Computed values

Calculations on LiMn4CrO8 (Cm) with r2SCAN+U yield a formation energy from the elements of -2.12 eV per atom. With PBE, we obtain for Cl6MnRb2V (Fm-3m) a formation energy from the elements of -1.50 eV per atom. With r2SCAN, we obtain for CoLaO3 (Pnma) a formation energy from the elements of -2.55 eV per atom. As measured, CoLaO3 (R-3c) has a formation enthalpy of -1232 kJ/mol (powder, 298.15 K, acid solution calorimetry). Calculations on AlNTi3 (Pm-3m) with PBE yield a formation energy from the elements of -0.95 eV per atom. With r2SCAN, we obtain for GeKLaS4 (P2_1) a formation energy from the elements of -1.52 eV per atom. With r2SCAN, we obtain for LiO3Os (Pnnm) a formation energy from the elements of -1.49 eV per atom. With r2SCAN, we obtain for Fe8Nb4Y (P6/mmm) a formation energy from the elements of -0.01 eV per atom. Calculations on As2La2MnTe (Pmmn) with r2SCAN yield a formation energy from the elements of -1.40 eV per atom. With optB86b-vdW, we obtain for BiBr4In (I4_1/a) a formation energy from the elements of -0.64 eV per atom. Calculations on K2AgV2F14 (P21) with r2SCAN+U+rVV10 yield a formation energy from the elements of -2.69 eV per atom. With r2SCAN+rVV10, we obtain for MnCrSe2 (Pmc21) a formation energy from the elements of -0.63 eV per atom. With r2SCAN+rVV10, we obtain for Bi2Cs2Se6Th (P-31m) a formation energy from the elements of -1.23 eV per atom. With r2SCAN, we obtain for YPtIn (Pnma) (no spin) a formation energy from the elements of -1.10 eV per atom. With r2SCAN+rVV10, we obtain for CdO3Po (Pnma) a formation energy from the elements of -1.23 eV per atom. With HSE06, we obtain for Dy2O6Sr3 (R-3c) a formation energy from the elements of -3.08 eV per atom. With r2SCAN, we obtain for B2Be2Ir5Mg (Cmmm) a formation energy from the elements of -0.49 eV per atom. Calculations on B4LaY (P6/mmm) with r2SCAN yield a formation energy from the elements of -0.45 eV per atom. Calculations on Ba2O9V3 (P2_1) with r2SCAN yield a formation energy from the elements of -2.96 eV per atom. Calculations on YCo5 (P6/mmm) with r2SCAN yield a formation energy from the elements of -0.08 eV per atom. Calculations on Ca2Mn3N4Zn (P3m1) with r2SCAN+rVV10 yield a formation energy from the elements of -0.72 eV per atom. Calculations on BNb5Pt3 (P6_3/mcm) with PBE yield a formation energy from the elements of -0.59 eV per atom. Calculations on B2Fe (Pnma) (spin polarization neglected) with r2SCAN yield a formation energy from the elements of 0.09 eV per atom. With r2SCAN, we obtain for IrPtSr (Imma) a formation energy from the elements of -0.64 eV per atom. Calculations on Pt2In3 (P63/mmc) with r2SCAN yield a formation energy from the elements of -0.55 eV per atom. With r2SCAN+U, we obtain for K2Fe6O9 (C2) a formation energy from the elements of -1.56 eV per atom. Calculations on GeTe2Th2 (R-3m) with r2SCAN+rVV10 yield a formation energy from the elements of -1.14 eV per atom. Calculations on BMnPt2 (C2/m) with PBE yield a formation energy from the elements of -0.23 eV per atom. With r2SCAN, we obtain for BLi3O3 (R3m) a formation energy from the elements of -2.35 eV per atom. With r2SCAN, we obtain for BaLaTa2N5 (P4/mmm) a formation energy from the elements of -1.47 eV per atom. Calculations on RbOH·2H2O (P4_2mc) with r2SCAN+rVV10 yield a formation energy from the elements of -1.21 eV per atom. Experimentally, RbOH(H2O)2 (phase not stated) has a formation enthalpy of -250.8 kcal/mol (298 K). Calculations on NaLaLu2O5 (Cm) with r2SCAN+rVV10 yield a formation energy from the elements of -3.36 eV per atom. With r2SCAN+U, we obtain for Cr2O7Zn (I-4) a formation energy from the elements of -1.55 eV per atom.